Calculations on LaAt3 (space group Cmcm) with r2SCAN+D3(BJ) (remark: without LO-TO splitting) yield a highest zone-center phonon frequency of 132 cm⁻¹.
With r²SCAN, we obtain for Al2Ga2PAs3 (space group Pmm2) (remark: without LO-TO splitting) a highest zone-center phonon frequency of 423 cm⁻¹.
Calculations on In3Pd3Pt3Sc2Zr (space group Imm2) ((100) in-plane biaxial strain of +1%) with r²SCAN (remark: without LO-TO splitting) yield a highest zone-center phonon frequency of 217 cm⁻¹.
With r²SCAN, we obtain for 4H-silicon carbide (space group P63mc) ((10-10) in-plane biaxial strain of +0.5%) (remark: without LO-TO splitting) a highest zone-center phonon frequency of 918 cm⁻¹. In experiments on unstrained SiC (3C (zinc blende), F-43m), the highest zone-centre phonon is 797.5 cm⁻¹ (292 K, FTIR reflectance).
With GGA-PBEsol, we obtain for Ba3S2Se (space group P-3m1) (remark: without LO-TO splitting) a highest zone-center phonon frequency of 227 cm⁻¹.
Calculations on Mn3Co (space group Pm-3m) with DFT-LDA (remark: doubtful; without LO-TO splitting) yield a highest zone-center phonon frequency of 234 cm⁻¹.
With r²SCAN, we obtain for silver arsenate (Ag3AsO4) (space group P-43n) ((001) in-plane biaxial strain of +3%, no out-of-plane cell relaxation) (remark: without LO-TO splitting) a highest zone-center phonon frequency of 751 cm⁻¹.
Calculations on GaIr3V2 (space group P4/mmm) with HSE (remark: without LO-TO splitting) yield a highest zone-center phonon frequency of 340 cm⁻¹.
With r²SCAN, we obtain for Zn4SSe2Te (space group P-4m2) (remark: without LO-TO splitting) a highest zone-center phonon frequency of 287 cm⁻¹.
With vdW-DF3-opt2, we obtain for CaSrBr2 (space group R-3m) (remark: without LO-TO splitting) a highest zone-center phonon frequency of 164 cm⁻¹.
With MACE-MPA-0 (machine-learned potential), we obtain for Ti2In2O7 (space group C2/m) ((001) in-plane biaxial strain of -3%, no out-of-plane cell relaxation) (remark: without LO-TO splitting) a highest zone-center phonon frequency of 879 cm⁻¹.
With r²SCAN, we obtain for Mn2Ge (space group P63/mmc) (remark: without LO-TO splitting) a highest zone-center phonon frequency of 278 cm⁻¹.
Calculations on Ti2Rh (space group I4/mmm) (+1% biaxial strain in the (100) plane, other dimensions held) with HSE (remark: without LO-TO splitting) yield a highest zone-center phonon frequency of 360 cm⁻¹.
With r2SCAN+rVV10, we obtain for SnSTe (space group C2/m) (remark: without LO-TO splitting) a highest zone-center phonon frequency of 286 cm⁻¹.
With EAM (force field), we obtain for beta1-Cu3Al (space group Fm-3m) (remark: without LO-TO splitting) a highest zone-center phonon frequency of 267 cm⁻¹.
Calculations on MnCdS2 (space group Pmm2) with MACE-MPA-0 (machine-learned potential) (remark: not the ground state; without LO-TO splitting) yield a highest zone-center phonon frequency of 285 cm⁻¹.